TmScRh2Te2 [No. 115] by HSE06 (remark: 4f levels left out) => calculated least direct gap 0.80 eV
Mn4GeSi3 (1 0 1) surface [No. 6] by r²SCAN => surface energy 1.47 J/m2
LaPtSi2 (1 1 1) surface [No. 63] by r²SCAN => surface energy 1.31 J/m2
Y2Hf3O9 [P-1] by r²SCAN => electronic permittivity 4.31, lowest optical vibration at Γ 82 cm⁻¹, highest vibration at Γ, with the longitudinal shift 799 cm⁻¹, mean frequency of the polar vibrations 174 cm⁻¹
Si13As9 [No. 10] by r²SCAN => formation energy -0.07 eV/atom
Ni5MnTi2O12 [No. 146] by r²SCAN+U => bulk modulus 205 GPa
defect chalcopyrite ZnAl2Te4 (1 0 0) surface by r²SCAN => ionization potential 5.52 eV
Dy12Pb3SnB4 [No. 229] by Meep, on r²SCAN => wire-grid extinction ratio at 365 nm 41.1 dB, wire-grid transmittance at 365 nm 64 %
RbTlZnSiTe4 (0 0 1) surface [No. 15] by r²SCAN => surface energy 0.12 J/m2
Ra4ZrTi2SnO12 [No. 160] by HSE06 => density 8.31 g/cm³, energy above competing phases 27 meV/atom
WNiB2 (1 1 2) surface [No. 62], spin-unpolarized by r²SCAN => work function 5.12 eV
Ba2SrMgTe2S3 (0 0 1) surface [No. 11] by r²SCAN+rVV10 (remark: perhaps lowered by a distortion) => surface energy 0.40 J/m2
Sc2GaAl5 [No. 123], element: Ga by r²SCAN, harmonic => root-mean-square displacement of Ga along one axis at 298 K by r2SCAN 0.082 Å
YTc2 [P213], no spin by r²SCAN => volume 18.4 Å³/atom [measured: YTc2 (P63/mmc): volume 18.43 Å³/atom (diffraction)]
PrNiC2 [No. 38] by r²SCAN (remark: 4f moments left out) => magnetic moment 0.00 μB/atom
BaRu2H6 [No. 227] by r²SCAN => bulk modulus 99 GPa
Ti2NiB2 [No. 65] by PBEsol, at 300 K with vibrations => volume at 300 K with vibrations by PBEsol 10.39 Å³ per atom
MgSi2H2Br2 (01-18) surface [No. 166] by r²SCAN+rVV10 => surface energy 0.55 J/m2
HgCd3 (1 1 0) surface [No. 221] by r²SCAN => surface energy 0.43 J/m2
MoO2Cl2 [C2/m] by r²SCAN => magnetic moment 0.00 μB/atom
Ti4WO11 [No. 25] by HSE06 => volume 12.1 Å³/atom
MoSi2N4 [No. 194] by r²SCAN => magnetic moment 0.00 μB/atom
LiCuAsP3 [Pc] by HSE06 => calculated band gap 1.30 eV
SnGe2Te3 [P3m1], temperature: 900, bands: hse06, carriers: electrons, doping: 19 by strained cells' stresses (r²SCAN+rVV10) => longitudinal modulus, as AMSET was given it 71 GPa